DFT results

Q: What does DFT-PBEsol give for Co4Ag2AlSn (space group P4/mmm) (1 + 1 superlattice)?
A: The formation energy from the elements is 0.12 eV per atom.

Task: estimate the DFT (LDA) result for Rh2AlIn (space group Fm-3m, No. 225) (1/1 SL).
Answer: formation energy from the elements -0.69 eV per atom

Task: estimate the rev-vdW-DF2 result for WHfS4 (space group Cmm2).
Answer: near-Fermi-level density of states (DOS, window half-width ≈ 0.4 eV) 0.548 states/eV per atom

Task: estimate the DFT-PBEsol result for Cs2BiSbS4 (space group R3m, No. 160) (1/1 SL).
Answer: formation energy from the elements -0.76 eV per atom

In the lab, PtMg3 (P63cm) shows a formation enthalpy of -215.6 kJ/mol (powder, 298 K, solution calorimetry).
Q: What does PET-OMat-S (machine-learned potential) give for PtMg3 (space group Pm-3m)?
A: The formation energy from the elements is -0.47 eV per atom.

Q: What does DFT-PBEsol give for LiCuGeSe3 (space group P1, No. 1) (2/2 SL)?
A: The average nearest-neighbor distance around Li (CN = 4) is 2.499 Å.

Task: estimate the DFT-r2SCAN result for MgHfNbC (space group P2/m, No. 10) (1/1 SL).
Answer: atomic volume 17.0 Å3/atom

Task: estimate the SevenNet-0 (machine-learned potential) result for CaFe2Ni3 (space group P6/mmm, No. 191).
Answer: bulk modulus K 126 GPa

Task: estimate the DFT-PBEsol result for Co4Mn2GaSi (space group P4/mmm) (1 + 1 superlattice).
Answer: ρ_calc 8.409 g/cm^3, mean nearest-neighbour (NN) spacing 2.407 Å, a-axis lattice constant 3.948 Å, lattice constant c 5.618 Å, average nearest-neighbor distance around Ga (CN = 8) 2.455 Å and average nearest-neighbor distance around Si (CN = 8) 2.391 Å

Measurements on ScNi (Pm-3m) find a formation enthalpy of -89.4 kJ/mol (powder, direct synthesis calorimetry).
Task: estimate the RPA@r2SCAN result for ScNi (space group Pm-3m) (remark: doubtful: it includes the strain energy of another functional's geometry).
Answer: formation energy from the elements -0.47 eV per atom

Task: estimate the PET-OMat-S (machine-learned potential) result for Na2Cu2BrClI2 (space group P3m1, No. 156) (1/1 SL).
Answer: formation energy from the elements -0.96 eV per atom

Experimentally, TaS2 (hexagonal) has a formation enthalpy of -354 kJ/mol (298 K).
Q: What does HSE06+D3(BJ) give for 4Hb-tantalum disulfide?
A: The formation energy from the elements is -1.28 eV per atom.

Q: What does v2-sregTM give for CeGdNiZn3 (space group Pmm2, No. 25) (1/1 SL)?
A: The net magnetization is 1.26 μ_B/atom.

Task: estimate the MACE-MPA-0 (machine-learned potential) result for Pb2CdHgS3Se (space group R3m, No. 160) (2/2 SL).
Answer: atomic volume 24.6 Å3/atom

Task: estimate the MACE-MPA-0 (machine-learned potential) result for MnNbCo4 (space group Pmma, No. 51) (2/2 SL).
Answer: formation energy from the elements -0.07 eV per atom

Task: estimate the DFT-PBEsol result for Hf4GaSn (space group Pbcm) (2 + 2 superlattice).
Answer: atomic volume 20.5 Å3/atom